DFT results

crystal; symmetry; system; theory; remark; result; measured
bismuth indium tantalum selenide (BiInTa2Se8); P2; external pressure of 1.5 GPa; optB88-vdW; -; volume 25.5 Å³/atom; -
rubidium sodium magnesium fluoride (RbNaMgF4); P4/mmm; -; GGA-PBEsol; -; volume 16.9 Å³/atom; -
ordered Ge0.25Si0.75; R3m; uniaxial strain ε = +1.2% along [0001]; GGA-PBEsol; -; "lattice constant a 3.873 Å; lattice constant c 76.89 Å; density 3.130 g/cm³; mean distance to the nearest neighbour 2.372 Å; shortest distance from Si to its first shell of neighbours 2.360 Å; longest distance from Si to its first shell of neighbours 2.420 Å"; -
fcc Au; -; -; r²SCAN; -; "elastic constant C44 27.03 GPa; Poisson's ratio (Hill average) 0.441; longitudinal speed of sound in a polycrystal 3.124 km/s; transverse speed of sound in a polycrystal 1.013 km/s; elastic Debye temperature 132.0 K"; C44 42 GPa (fcc, 298 K), Poisson's ratio 0.42 (fcc, as drawn), longitudinal speed of sound 3240 m/s (293 K, hard drawn), transverse speed of sound 1.2 km/s (polycrystal, 295 K), Debye temperature 165 K (fcc)
ordered Ga0.5Al1.5O3; R3; biaxially strained by -2.4% in the (0001) plane; GGA-PBE; doubtful; hole mass (harmonic mean over directions) 1.878 m_e; -
ordered Cd0.25Zn0.75S; P3m1; uniaxial strain ε = +0.8% along [0001]; GGA-PBE; -; mean transverse strain -0.218 %; -
SbVSe4; P-6m2; -; optB88-vdW; -; calculated band gap 0.00 eV; -
hafnium selenide (HfSe3); -; atomically thin sheet, in the HfTe3 lattice; HSE; -; electron affinity 4.28 eV; -
ordered Hg0.25Cd0.75S; P3m1; -; LDA; doubtful: the gap is so narrow that the bands may be inverted; mean electron mass 0.05 m_e; -
GeSi5; C2/m; uniaxial strain ε = +1% along [010]; PET-OMAD-S (machine-learned potential); -; "energy relative to the unstrained cell 0.741 meV/atom; uniaxial stress, positive in tension 1.200 GPa"; -
rubidium platinum carbide (Rb2PtC2); P-3m1; -; MACE-MPA-0 (machine-learned potential); -; volume 25.9 Å³/atom; volume 26.08 Å³/atom (diffraction)
Nb2O5; I4/mmm; -; GGA-PBEsol; doubtful; volume 18.7 Å³/atom; Nb2O5 (C2/c): volume 11.91 Å³/atom (diffraction)
barium zirconium titanium oxide (Ba3ZrTi2O9); Pmm2; shear strain of +2.25% between the [010] and [100] directions; GGA-PBE; doubtful: the cell may not be fully relaxed; "mean distance to the nearest neighbour 2.129 Å; shortest distance from Ti to its first shell of neighbours 1.811 Å; longest distance from Ti to its first shell of neighbours 2.062 Å"; -
BaGa2As2; P21/c; -; PBE0; -; calculated band gap 2.36 eV; -
MgZrRuSn intermetallic; F-43m; -; GGA-PBEsol; -; energy of formation -0.24 eV/atom; -
potassium sodium silver selenide (K2Na3Ag3Se4); Cm; -; GGA-PBE; -; volume 28.9 Å³/atom; -
GaAlAs2; P3m1; at 0.5 GPa; GGA-PBE; -; calculated band gap 0.63 eV; -
Ga3P2As; P3m1; -; MACE-MPA-0 (machine-learned potential); -; bulk modulus 78 GPa; -
ordered Ge1.5Sn1.5N4; Pm; -; MACE-MPA-0 (machine-learned potential); -; "shear modulus (Hill average) 41.08 GPa; Young's modulus (Hill average) 111.2 GPa; Poisson's ratio (Hill average) 0.353; Vickers hardness (empirical estimate) 6.203 GPa; longitudinal speed of sound in a polycrystal 5.752 km/s; transverse speed of sound in a polycrystal 2.740 km/s"; -
Ge3Pb3C2; R3m; -; GGA-PBE; -; density of states within about 0.2 eV of the Fermi level 0.258 states/eV per atom; -
ordered Mg0.75Zn0.25Te0.875Se0.125; Imm2; biaxially strained by -0.75% in the (001) plane; GGA-PBEsol; -; mean electron mass 0.26 m_e; -
Al3B5As8; Pm; external pressure of 6 GPa; LDA; -; volume 15.3 Å³/atom; -
indium gallium aluminum phosphide (InGaAlP3); Imm2; -; MS2; doubtful; mean electron mass 0.37 m_e; -
ordered In0.5Al0.5P; P-4m2; biaxially strained by -1% in the (001) plane; GW (G₀W₀@PBE); -; calculated smallest direct gap 2.454 eV; In0.5Al0.5P (zincblende random alloy, F-43m): smallest direct gap 2.6 eV (film, low-temperature optical absorption)
Ru3Ir intermetallic; Pmm2; -; r2SCAN+rVV10; -; volume 13.6 Å³/atom; -
LiMnNbO4; Imma; -; LDA; not the ground state; volume 10.8 Å³/atom; -
Zn6SSe3Te2; P3m1; -; optB88-vdW; -; energy of formation -0.62 eV/atom; -
sodium iron thallium oxide (NaFeTlO3); Fddd; -; r²SCAN; -; largest spin moment on one atom 4.010 μB; -
CsCl-type RuGa; -; -; LDA; -; "density of states within about 0.2 eV of the Fermi level 0.840 states/eV per atom; mean Fermi velocity 5.106 10⁵ m/s"; -
NaBiZrTiO6; Cm; -; PBE0; -; calculated smallest direct gap 5.145 eV; -
trigonal Te; P3121; -; revPBE; doubtful: it relaxed to a cell whose proportions differ from the given one's by over 8%; "elastic constant C13 10.57 GPa; elastic constant C33 49.26 GPa; elastic constant C44 19.04 GPa; Poisson's ratio (Hill average) 0.161; longitudinal speed of sound in a polycrystal 1.982 km/s; transverse speed of sound in a polycrystal 1.259 km/s"; C13 25.7 GPa (trigonal, single crystal, 298 K), C33 72.2 GPa (trigonal, single crystal), C44 31.8 GPa (single crystal), Poisson's ratio 0.33 (hexagonal), longitudinal speed of sound 2610 m/s, or 2.61 km/s, transverse speed of sound 1.41 km/s (polycrystal, 98% dense, ultrasonic pulse-echo)
InScF6; P-3m1; -; GGA-PBEsol; -; calculated smallest direct gap 3.957 eV; -